First-principles data

[HSE06] HgZnGe2As4 in I-4: calculated Eg (direct) = 0.46 eV, calculated Eg^SOC = 0.34 eV
[r²SCAN] Sc-Pt-Ga compound Sc4Pt3Ga in Im-3m: shear modulus = 47 GPa, elastic modulus (E) = 125 GPa
[r²SCAN] Zr4Co2In5 in P2/m, (10-1) surface (remark: on (10−1), next to Zr): Ea(NH3* dissociation, r2SCAN) = 1.21 eV, r2SCAN activation energy for NH3 dissociation from the gas phase = 0.45 eV, r2SCAN transition-state energy for NH3 dissociation = 0.452 eV
[r²SCAN] HfIrCu in Cmcm, (011) surface: work function Φ = 3.70 eV
[r²SCAN] V in Pm-3n, (211) surface: specific surface energy = 2.74 J m⁻² [measured: V (bcc, Im-3m): mean surface energy 2.5 J/m²]
[RPBE] barium bismuth oxide (Ba7Bi3O2) in I4/mmm, (001)-oriented surface: OH adsorption energy (RPBE) = -2.22 eV
[the study of a defect in HSE06 (with r2SCAN's lattice and size correction)] ordered Hf0.25Ti0.75O2 in P2/c, ruthenium dopant on a titanium site: HSE06 donor charge transition level below the conduction band minimum = 2.47 eV, HSE06 acceptor ionisation energy of the defect, measured from the top of the valence band = 2.58 eV, ionisation energy of the defect's deepest level with respect to the nearer band edge (HSE06) = 2.02 eV
[r2SCAN+rVV10] Mo3Na2Te3O16 in C2: cell volume per atom = 13.6 Å³ per atom [measured: volume 13.95 Å³/atom (153 K, diffraction)]